Computed values

According to GW (G₀W₀@r2SCAN), a neutral vacancy on the boron sublattice (V_B) in CrGaB2O6 (R-3) (40-atom supercell) has a theoretical gap between filled and empty levels of 1.679 eV.
According to r²SCAN, CrFeIr2 (Pmm2) (remark: doubtful: the cells may be in different spin or electronic states, so their differences needn't come from the stated change) has a density of states within about 0.4 eV of the Fermi level of 0.896 states/eV per atom.
At the vdW-DF-cx level, a (110) slab of Ta3Cr (thickness of about 9 Å, with substitution of the outermost Cr by W) shows a density of states within about 0.2 eV of the Fermi level of 0.950 states/eV per atom.
According to r2SCAN+rVV10, rubidium incorporated on the barium sublattice (Rb_Ba) in BaAgCrTe3 (P2_1/m) (1/4 substitution) (remark: doubtful: the moment doesn't fit the electron count, so bands are partly filled on this k-mesh) has a net spin moment of the cell of 11.62 μB and a largest spin moment on one atom of 3.377 μB.
As measured, undoped Mg2PN3 (Cmc21) has an optical gap of 5.0 eV (at an unstated temperature, by diffuse reflectance spectroscopy). According to DD-r2SCANH, cobalt incorporated on the phosphorus sublattice (Co_P) in Mg2PN3 (Cmc2_1) (dopant: Co, 12.5%) has a theoretical widest gap near the Fermi level of 3.377 eV and a theoretical gap between filled and empty levels of 3.377 eV.
At the GGA-PBEsol level, W2RuPt (100) (I4/mmm) (film 5.8 angstroms in thickness) shows a work function of 4.77 eV.
According to v2-sregTM, YbCuBi (10-10) (P6_3mc) (film 4.0 angstroms in thickness) (remark: 4f levels left out) has a theoretical smallest direct gap of 0.351 eV.
According to GGA-PBEsol, HfZrN2 (010) (C2/m) (film 4.7 angstroms in thickness) has a work function of 3.74 eV.